Calculated properties

Task: estimate the r²SCAN result for TiRuAl (Amm2).
Answer: calculated band gap 0.00 eV

Task: estimate the HSE06 result for HgZnMg2SSe3 (Pm, No. 6) (at 2 GPa).
Answer: calculated band gap 1.95 eV

Q: What does HSE06 give for Be3Mg3Se5Te (P3m1, No. 156)?
A: The calculated band gap is 2.90 eV.

Q: What does HSE06 give for Ag2FeCuAs2O8 (P-4) (remark: doubtful: it relaxed to a cell whose proportions differ from the given one's by over 8%)?
A: The calculated band gap is 1.62 eV.

Task: estimate the PBEsol result for B19 TiPd (Pmma) (-0.5% uniaxial strain along [001]).
Answer: calculated band gap 0.00 eV

Q: What does evGW0@r2SCAN give for C26H8I2F14N2O4 (P-1, No. 2)?
A: The calculated band gap is 3.75 eV.

Task: estimate the WC result for InNi2PdSb (P3m1, No. 156) (+3% biaxial strain in the (0001) plane).
Answer: calculated band gap 0.00 eV

Q: What does PBEsol give for NiAg (P4/mmm, No. 123)?
A: The calculated band gap is 0.00 eV.

Q: What does HSE06 give for LuLiO2 (I4_1/amd, No. 141) (+1.5% biaxial strain in the (110) plane)?
A: The calculated band gap is 5.59 eV.

Q: What does HISS give for TaRuCoGa (F-43m) (-2% biaxial strain in the (111) plane)?
A: The calculated band gap is 0.00 eV.

Task: estimate the HSE06 result for MgCdSe2 (Cmc2_1, No. 36).
Answer: calculated band gap 1.46 eV

Task: estimate the PBEsol+DMFT result for Ga2Fe2Se5 (P-3m1, No. 164) (remark: not the ground state).
Answer: calculated band gap 0.00 eV

Q: What does HSE06 give for InMnAsSe (R3m, No. 160) (remark: not the ground state)?
A: The calculated band gap is 0.97 eV.

Task: estimate the HSE06+D3(BJ) result for InBi3Te6 (R3m, No. 160).
Answer: calculated band gap 0.50 eV

Task: estimate the HSE06+D3 result for CSe2 (Pbcn, No. 60).
Answer: calculated band gap 3.14 eV

Task: estimate the HSEsol result for ScAuSn (P-62m).
Answer: calculated band gap 0.00 eV

Q: What does MN12-SX give for C4H5N3O2 (P1) (at 2 GPa)?
A: The calculated band gap is 3.24 eV.

Q: What does HSE06 give for TaMoTiO6 (P-31c, No. 163) (-1.5% uniaxial strain along [11-20])?
A: The calculated band gap is 1.61 eV.

Q: What does r²SCAN give for Zn4P6N12S (I-43m)?
A: The calculated band gap is 4.82 eV.

Q: What does AK13 give for Sn3O4 (P2_1/c, No. 14) (+0.75% uniaxial strain along [001])?
A: The calculated band gap is 2.53 eV.
In the lab, Sn3O4 (P21/c) shows a band gap of 2.46 eV (powder, nanostructure, UV-vis diffuse reflectance).

Task: estimate the HSE06 result for Ni3CoFe2Mn2 (Fmmm, No. 69).
Answer: calculated band gap 0.00 eV

Q: What does LDA give for N (Immm, No. 71) (at 6 GPa)?
A: The calculated band gap is 5.90 eV.
Experiment gives N2 (Pa-3) an optical gap of 8.5 eV (film, 6 K, VUV absorption).

Task: estimate the HSE06+D3(BJ) result for SnO (Pmn21) (-1.5% biaxial strain in the (100) plane, other dimensions held).
Answer: calculated band gap 1.72 eV
In the lab, unstrained SnO (P4/nmm) shows a band gap of 0.7 eV (indirect, approximate).

Task: estimate the r²SCAN result for As2O2Te (I4/mmm, No. 139).
Answer: calculated band gap 0.00 eV